Calculated properties

1. RaZrO$_{3}$ (space group Pm$\bar{3}$m, No. 221): DFT-r2SCAN static dielectric constant κ 48
2. beta-Li$_{2}$SO$_{4}$: r2SCAN, of the electrons alone, at long wavelengths birefringence 0.008, refractive index n 1.488 [experiment: size of the birefringence 0.01 (at 589 nm), refractive index 1.465 (at 589 nm, sodium D line)]
3. SbNTeO7 (space group P1): r2SCAN+D4 ρ$_{calc}$ 4.46 g cm⁻³
4. CaMgSi$_{2}$P$_{4}$ (space group I$\bar{4}$, No. 82): r2SCAN+rVV10 calculated minimum direct energy gap 1.63 eV
5. MgAl2Se4 (space group R-3m): r2SCAN+rVV10 with independent particles and HSE06's gap, at long wavelengths IPA birefringence Δn(0) in the static limit 0.081, zero-frequency IPA refractive index n(0) 2.35
6. Ca$_{2}$Rh$_{2}$Zn (space group C2/c, No. 15): DFT-r2SCAN solar absorptance of a flat surface 46 %, plasmonic quality factor −ε$_{1}$/ε$_{2}$ at 250 nm 0.47, reflectance at 250 nm 42 %, light transmittance τ$_{v}$ of a layer of thickness 10 nm under daylight illumination 28 %, difference in reflectivity between polarization directions at a wavelength of 250 nm 9 points
7. CaTl$_{3}$ (space group Pm$\bar{3}$m, No. 221): r2SCAN+rVV10 magnetic moment 0.0 Bohr magnetons per atom
8. chalcopyrite AgGaS$_{2}$ (space group I$\bar{4}$2d, No. 122), temperature: 300: DFT-r2SCAN four-phonon contribution to the total scattering rate of heat-carrying phonons at room temperature (BTE, r2SCAN) 31 %, Λ$_{50}$ at room temperature (phonon BTE, r2SCAN) 15.1 nm
9. Ag$_{3}$VS$_{4}$ (space group P$\bar{4}$3m, No. 215): DFT-r2SCAN magnetic moment 0.0 Bohr magnetons per atom
10. TlB$_{2}$N$_{2}$ (space group Pmc2$_{1}$, No. 26): r2SCAN+rVV10 V/N 15 Å3/atom
11. Na$_{5}$Li$_{4}$Ta$_{3}$S$_{12}$ (space group P2/c, No. 13): DFT-r2SCAN (remark: without LO-TO splitting) highest-frequency Γ mode without LO–TO splitting 411 cm⁻¹
12. Nb2VSiC (space group Cmcm): r2SCAN, from the optical spectrum ω$_{p}$,intra 3.56 eV
13. ZnWO4·H2O (space group P-1), window: 700 1400: DFT-PBEsol phonon frequency ω of the strongest Raman-active mode with 700 < ω < 1400 cm⁻¹ 969 cm⁻¹, dS/dΩ of the strongest Raman line within 700–1400 cm⁻¹ 322.9 10⁻⁹ per cm and steradian, total Raman scattering efficiency in the 700–1400 cm⁻¹ range (excluding LO modes) 493.2 10⁻⁹ per cm and steradian, area of the most intense Raman band in the 700–1400 cm⁻¹ range as a percentage of the full-spectrum area 28 %, frequency of the highest optical mode at q = 0 neglecting LO–TO splitting 3420 cm⁻¹
14. HfZr (space group Pmma, No. 51): DFT-r2SCAN formation energy 0.0 eV atom⁻¹
15. NaTlCl$_{3}$ (space group R3, No. 146): r2SCAN+rVV10 decomposition energy (negative if stable) 21 meV/atom
16. Li$_{2}$AuBi$_{2}$ (space group I4$_{1}$/amd, No. 141): r2SCAN+rVV10 formation energy -0.3 eV atom⁻¹
17. KCu8Se8 (space group I4/mmm): r2SCAN+rVV10 magnetic moment 0.0 Bohr magnetons per atom
18. rhombohedral BiI$_{3}$ (space group R$\bar{3}$, No. 148): r2SCAN+rVV10 min ω$_{opt}$(Γ) 36 cm⁻¹, max. Gamma-point phonon frequency (incl. LO/TO splitting) 150 cm⁻¹, smallest principal static dielectric constant 6.05
19. ScNiSi3 (space group Cmmm): r2SCAN+rVV10 width of the hyperbolic energy window 0.00 eV, CIELAB chroma C*$_{ab}$ 0.00, lightness in CIE L*a*b* colour space 77, a* (CIE 1976 L*a*b*) 0.00, CIELAB yellow-blue coordinate b* 0.00, lowest of the three principal plasma energies 2.59 eV
20. LiAuAs$_{2}$Te$_{4}$ (space group C2/m, No. 12): r2SCAN+rVV10 ρ$_{calc}$ 6.82 g cm⁻³, cohesive energy 2.90 eV atom⁻¹
21. Ag$_{3}$I$_{2}$Cl (space group Imm2, No. 44): r2SCAN+rVV10 formation energy -0.4 eV atom⁻¹
22. CaCdPb$_{2}$ (space group P4/mmm, No. 123): DFT-r2SCAN magnetic moment 0.0 Bohr magnetons per atom
23. Mg$_{2}$PdGa$_{3}$ (space group Cmcm, No. 63): r2SCAN, for the best-conducting or the mean polarisation E$_{pl}$ of the lowest plasmon mode (best-conducting or average polarization) 14.42 eV
24. KNO$_{3}$ (space group R3m, No. 160): DFT-HSE06 calculated minimum direct energy gap 5.12 eV